r2SCAN predicts that In2Ge3N4 (C2/m) has a volume of 15.6 Å³/atom.
r²SCAN+U predicts that Mn2GeWO6 (P21/c) has a volume of 10.4 Å³/atom.
PBEsol predicts that Co3ZnAl2 (P4/mmm) has a volume of 11.2 Å³/atom.
r2SCAN gives CuGaO (P-3) a volume of 11.0 Å³/atom.
r2SCAN gives Cu3ZnO4 (P-1) a volume of 10.7 Å³/atom.
r2SCAN gives Co4PdZn5 (P21) a volume of 12.6 Å³/atom.
r2SCAN gives Mn2MoO5 (I41/amd) a volume of 13.8 Å³/atom.
r2SCAN predicts that cubic Cr3B7O13Br boracite has a volume of 9.3 Å³/atom. Experiment gives it a volume of 9.30 Å³/atom (diffraction).
r²SCAN+rVV10 predicts that BeAl2Ge2As4 (Pc) has a volume of 21.4 Å³/atom.
r²SCAN+rVV10 gives BiPtO4 (C2/m) a volume of 13.3 Å³/atom.
r2SCAN predicts that InThMo2N5 (Pm) has a volume of 12.8 Å³/atom.
r²SCAN+rVV10 predicts that Bi2GaSnTe6 (P21/m) has a volume of 33.3 Å³/atom.